Calculated properties

compound & space group & functional & bulk elastic modulus [GPa] & experiment \\
\hline
Ca3Y2Te6 & C2/m & r2SCAN+rVV10 & 38 & - \\
orthorhombic Al$_{2}$InN$_{3}$ & Cmc2$_{1}$, orthorhombic & r2SCAN+rVV10 & 189 & - \\
monoclinic BiSbSe$_{3}$ & P2$_{1}$/c, monoclinic & r2SCAN+D4 & 21 & - \\
cubic Al$_{3}$Zn & Pm$\bar{3}$m, cubic & DFT-r2SCAN & 89 & - \\
AlB2-type ScB$_{2}$ & - & DFT-r2SCAN & 196 & bulk modulus 196 GPa (powder, high-pressure X-ray diffraction) \\
orthorhombic Pt$_{24}$Mn$_{7}$Th & Amm2, orthorhombic & DFT-r2SCAN & 211 & - \\
orthorhombic VZr$_{2}$CrN$_{4}$ & Imma, orthorhombic & DFT-r2SCAN & 240 & - \\
cubic Zn$_{8}$B$_{12}$O$_{25}$ & P$\bar{4}$3m, cubic & DFT-PBEsol & 159 & - \\
willemite (Zn$_{2}$SiO$_{4}$) & - & r2SCAN+rVV10 & 139 & - \\
perovskite GaHoO$_{3}$ & - & DFT-r2SCAN & 206 & - \\
rhombohedral HoTlTe$_{2}$ & R$\bar{3}$m, rhombohedral & r2SCAN+rVV10 & 37 & - \\
cubic Ru$_{4}$Cu$_{3}$NdO$_{12}$ & Im$\bar{3}$, cubic & DFT-r2SCAN & 238 & - \\